Simulation summary

According to r2SCAN meta-GGA, Pd$_{2}$Al [No. 62] has a cohesive energy of 4.76 eV per atom. At the BLYP level, CaFe4Sb12 [Im-3] shows a longitudinal speed of sound of 4.09 km/s, a transverse speed of sound of 2.45 km/s and a Debye temperature of 275 K. In experiments on CsLu7Se11 (Cmce), the volume is 28.19 Å³/atom (293 K, diffraction). At the rVV10 level, CsLu$_{7}$Se$_{11}$ [No. 64] shows a volume of 29.1 Å³/atom. Measurements on YPt3 (Pm-3m) find a formation enthalpy of -0.901 eV per atom (give or take 0.021, by direct synthesis calorimetry). According to DFT (PBEsol), L12 YPt$_{3}$ [No. 221] has a formation energy of -0.99 eV/atom. Experiment gives FeSi2 (Cmce) a formation enthalpy of -18.6 kcal/mol, or -0.269 eV/atom (298 K). According to AM05, β-FeSi$_{2}$ has a formation energy of -0.59 eV/atom. At the r2SCAN meta-GGA level, rock-salt YbSe shows a cohesive energy of 4.56 eV per atom. In the lab, CdSnAs2 (I-42d) shows a transverse speed of sound of 2.06 km/s and a Debye temperature of 228 K (chalcopyrite, ceramic, calorimetric, heat capacity). According to SCAN, chalcopyrite CdSnAs2 [I-42d] has a longitudinal speed of sound of 3.98 km/s, a transverse speed of sound of 2.13 km/s and a Debye temperature of 231 K. In the lab, Cs2CdSn3Se8 (P212121) shows a volume of 33.44 Å³/atom (293 K, diffraction). According to optB86b-vdW, Cs$_{2}$CdSn$_{3}$Se$_{8}$ [No. 19] has a volume of 33.3 Å³/atom. Experiment gives OsSb2 (Pnnm) a volume of 21.26 Å³/atom (diffraction). According to r2SCAN meta-GGA, marcasite-type OsSb$_{2}$ has a volume of 21.7 Å³/atom. Measurements on BaMoO4 (I41/a) find a highest zone-centre phonon of 892 cm⁻¹ (spontaneous Raman). According to vdW-DF3-opt2, scheelite-type BaMoO$_{4}$ (remark: without LO-TO splitting) has a highest zone-center phonon of 880 cm-1. At the revTPSS level, H-phase Ti$_{2}$AlC shows a volume of 13.7 Å³/atom. Measurements on ZrCo (Pm-3m) find a volume of 16.09 Å³/atom (diffraction). According to MS2, CsCl-type ZrCo has a volume of 16.3 Å³/atom. At the HSE06+D3 level, CuAs2O4 [P42/mbc] shows a spin moment of Cu of 0.76 μB. Measurements on TaMn2 (P63/mmc) find a formation enthalpy of -43.51 kJ/mol, or -0.1503 eV/atom (C14 Laves, MgZn2-type, high-temperature direct synthesis calorimetry). At the RPBE level, TaMn2 [P63/mmc] shows a formation energy of -0.22 eV/atom. In the lab, ScCl3 (R-3) shows a formation enthalpy of -922 kJ/mol (298 K). At the r2SCANh level, ScCl$_{3}$ [No. 148] shows a formation energy of -2.48 eV/atom. At the HSEsol level, MgB$_{4}$ [No. 62] shows a calculated band gap of 0.68 eV. According to DFT (PBEsol), Sr$_{2}$SnSe$_{5}$ [No. 18] has a calculated least direct gap of 0.95 eV. According to revTPSS, AlB2-type MgB$_{2}$ [No. 191] (remark: without LO-TO splitting) has a highest zone-center phonon of 687 cm-1. As measured, ScIr2 (Fd-3m) has a formation enthalpy of -198.9 kJ/mol (powder, direct synthesis calorimetry). At the DFT (PBEsol) level, C15 ScIr2 [Fd-3m] shows a formation energy of -0.73 eV/atom. Measurements on LaOCl (P4/nmm) find a formation enthalpy of -1005 kJ/mol (powder, 298 K, LaCl3 hydrolysis equilibrium with La solution calorimetry). According to HSE06 hybrid DFT, PbFCl-type LaOCl has a formation energy of -3.33 eV/atom. Experiment gives CoBr2 (P-3m1) a band gap of 3.0 eV (film, 1 layer, scanning tunnelling spectroscopy). According to G0W0@HSE06 with spin-orbit coupling, CoBr2 [P-3m1] (on the r2SCAN+U+rVV10 structure) has a calculated band gap of 4.79 eV. As measured, Ce3Al (P63/mmc) has a formation enthalpy of -108 kJ/mol, or -0.2798 eV/atom (powder, 300 K, direct isoperibol calorimetry). According to rVV10, alpha-Ce$_{3}$Al has a formation energy of -0.16 eV/atom. In experiments on NaLuS2 (R-3m), a = 3.887, c = 19.706 Å (293 K, diffraction). At the vdW-DF2 level, NaLuS2 [R-3m] shows a lattice constant a of 3.974 Å and a lattice constant c of 20.110 Å. According to BEEF-vdW, with its ensemble's spread, half-Heusler MnIrSn has a formation energy of -0.15 eV/atom.